First-principles data

InAlN2 [Pmc21], +0.8% biaxial strain in the (001) plane
functional: DFT-PBE
cell volume per atom: 13.2 Å³/atom

monoclinic InSe [C2/m]
functional: PBE+D3
remark: doubtful: it relaxed to a cell whose proportions differ from the given one's by over 8%
cell volume per atom: 28.0 Å³/atom

Ga<sub>3</sub>P<sub>2</sub>Sb [P3m1]
functional: DFT-r2SCAN
cell volume per atom: 22.9 Å³/atom

Ba<sub>3</sub>Ag<sub>2</sub> [R-3]
functional: MACE-MPA-0 (machine-learned potential)
cell volume per atom: 41.6 Å³/atom

CoNi<sub>2</sub>Si<sub>6</sub> [Immm], +2% uniaxial strain along [010]
functional: PET-MAD-S 1.6 (machine-learned potential)
cell volume per atom: 12.8 Å³/atom

B<sub>12</sub>PbSn [P4/mmm], at 3 GPa
functional: DFT-PBE
cell volume per atom: 10.5 Å³/atom

Cs2NaCr3F12 [R-3m]
functional: PBE+U
cell volume per atom: 17.0 Å³/atom

LiMg<sub>14</sub>BiO<sub>16</sub> [P4/mmm], -1% biaxial strain in the (001) plane
functional: PET-OMat-S (machine-learned potential)
cell volume per atom: 10.1 Å³/atom

Hf<sub>4</sub>Ti<sub>3</sub>N<sub>7</sub> [R-3m]
functional: DFT-r2SCAN
cell volume per atom: 10.7 Å³/atom

rock-salt AgCl [Fm-3m], +0.8% uniaxial strain along [001]
functional: MACE-MPA-0 (machine-learned potential)
cell volume per atom: 22.3 Å³/atom
measured: unstrained AgCl (Fm-3m): volume 21.33 Å³/atom (diffraction)

SnGeO<sub>2</sub> [Cm]
functional: rev-vdW-DF2
cell volume per atom: 16.6 Å³/atom

La<sub>2</sub>MnFeO<sub>6</sub> [P4/mmm]
functional: CHGNet 0.3.0 (machine-learned potential)
cell volume per atom: 12.3 Å³/atom

GeC [P3m1]
functional: GFN1-xTB (tight binding)
cell volume per atom: 12.4 Å³/atom

Ga<sub>4</sub>TeSe<sub>3</sub> [P3m1], at 4 GPa
functional: PET-OMat-S+D3(BJ) (machine-learned potential)
cell volume per atom: 23.4 Å³/atom

CuAu-ordered InGaSb<sub>2</sub>
functional: DFT-PBE
cell volume per atom: 33.2 Å³/atom

zinc-blende GaAs [F-43m]
functional: PBE+D3(BJ)
cell volume per atom: 23.2 Å³/atom
measured: volume 22.59 Å³/atom (diffraction)

BaPb<sub>2</sub>Ti<sub>3</sub>O<sub>9</sub> [Cmmm]
functional: DFT-PBE
cell volume per atom: 12.8 Å³/atom

B2 ZrRu [Pm-3m], +1.2% biaxial strain in the (001) plane
functional: DFT-r2SCAN
cell volume per atom: 17.6 Å³/atom
measured: unstrained ZrRu (Pm-3m): volume 17.21 Å³/atom (diffraction)

Na<sub>3</sub>Ag<sub>3</sub>O<sub>2</sub>I<sub>2</sub> [P-4m2], +1% biaxial strain in the (001) plane
functional: MACE-MPA-0 (machine-learned potential)
cell volume per atom: 20.7 Å³/atom

SnGe [Pmma], at 6 GPa
functional: DFT-PBEsol
cell volume per atom: 26.1 Å³/atom

SiSn [P3m1]
functional: DFT-PBEsol
cell volume per atom: 26.9 Å³/atom

CoNiSi4 [P4/mmm], +1% biaxial strain in the (001) plane
functional: SevenNet-0 (machine-learned potential)
cell volume per atom: 13.1 Å³/atom

VTaO<sub>4</sub> [I-4m2], -3% biaxial strain in the (110) plane
functional: LAK
cell volume per atom: 12.1 Å³/atom

TaNbC2 [P-6m2]
functional: PET-OMAD-S (machine-learned potential)
cell volume per atom: 10.9 Å³/atom